DFT results

formula, space group, system, theory, result, experiment
ordered Ga0.75In0.25N, Cm, -, DFT-PBE, calculated smallest valence-to-conduction band gap at the same k-point 0.857 eV, "Ga0.75In0.25N (alloy, P63mc): band gap 2.55 eV (film, 105 nm, 295 K, optical transmission)"
WMoS3Se, P3m1, under biaxial strain of +1.2% in the (0001) plane, r²SCAN+D3(BJ), calculated smallest valence-to-conduction band gap at the same k-point 1.516 eV, -
hcp Cu, P63/mmc, -, GFN1-xTB (tight binding), bulk modulus B_0 73 GPa, "Cu (fcc, Fm-3m): bulk modulus 140 GPa"
barium zinc oxysulfide, Cmcm, under biaxial strain of +3.6% in the (100) plane, PBE0@PBE, calculated electronic band gap 4.36 eV, "unstrained BaZnOS (Cmcm): optical gap 3.9 eV (give or take 0.3, at an unstated temperature, by diffuse-reflectance spectroscopy)"
Bi2Sb2S3Te3, Cm, uniaxially strained by +1.5% along [010], PBE+D3(BJ), elastic strain energy 1.172 meV atom⁻¹; uniaxial stress σ (positive in tension) 0.880 GPa, -
MnNi3, Pm-3m, -, DFT (LDA), average volume per atom 10.3 Å³/atom, volume 11.60 Å³/atom (diffraction)
zinc germanium nitride, R-3m, -, vdW-DF2, C11 302.4 GPa; C12 91.95 GPa; C13 48.18 GPa; C33 325.4 GPa; C44 -12.66 GPa, -
PbSn2SSe2, P-3m1, -, DFT-PBEsol, average volume per atom 25.9 Å³/atom, -
MnSe, R-3m, +1.5% biaxial strain in the (0001) plane, DFT-PBEsol, largest local magnetic moment (spin contribution) 4.103 μB, -
InGa3O6, R3, +1% biaxial strain in the (0001) plane, GFN1-xTB (tight binding), elastic strain energy 1.821 meV atom⁻¹; average in-plane stress (σ_xx + σ_yy)/2 (tensile > 0) 2.580 GPa, -
ordered InP0.625As0.375, Pm, -, r²SCAN+rVV10, directionally averaged hole effective mass (harmonic mean) 0.108 m_e, -
Al3GaSe6, R3, -, DFT-PBEsol, directionally averaged hole effective mass (harmonic mean) 0.472 m_e, -
WMo2VS8, Pmm2, under biaxial strain of -2.25% in the (100) plane, DFT-r2SCAN, electronic density of states near the Fermi level (within about 0.4 eV) 0.231 states/eV per atom, -
cubic perovskite lead metastannate, -, using the CaSnO3 cell parameters, DFT-PBE, CBM effective mass 0.25 m_e, -
NbPt2Se6, C2/m, using the NbPt2S6 cell parameters, PBE+D3(BJ), mean distance to the closest neighbouring atom 2.520 Å; mean bond length between the Se site and its 3 nearest neighbours 2.545 Å, -
SrPt2BiP, I4mm, -, DFT-r2SCAN, electronic density of states near the Fermi level (within about 0.2 eV) 0.485 states/eV per atom, -
SnWO5, Amm2, +1% biaxial strain in the (010) plane, DFT-PBEsol, elastic strain energy 3.597 meV atom⁻¹; average in-plane stress (σ_xx + σ_yy)/2 (tensile > 0) 4.013 GPa, -
spinel tin nitride, Fd-3m, -, DFT-PBEsol, average volume per atom 13.2 Å³/atom, -
tetragonal lead titanate, P4mm, under biaxial strain of -2% in the (001) plane, DFT-PBE, strain along the (001) plane normal 3.773 %, -
ZrMoCoSi2, I-4m2, under biaxial strain of -0.5% in the (001) plane, DFT-PBEsol, average volume per atom 14.8 Å³/atom, -
TaNbGa6, P4/mmm, -, DFT (LDA), electronic density of states near the Fermi level (within about 0.2 eV) 0.161 states/eV per atom, -
Nb6CoCu, Pm-3, -, MACE-MPA-0 (machine-learned potential), longitudinal wave speed c_L in a polycrystal 5.580 km s⁻¹; polycrystalline transverse sound velocity 2.818 km s⁻¹; Debye temperature from elastic wave velocities 369.3 K, -
Ba2BiTaO6, R-3, -, DFT-PBEsol, minimum optical phonon frequency ω_min at the Γ point (imaginary modes negative) 17.56 cm^-1, -
CuFeSn2O6, R3, -, DFT-PBE, E_form -1.20 eV atom⁻¹, -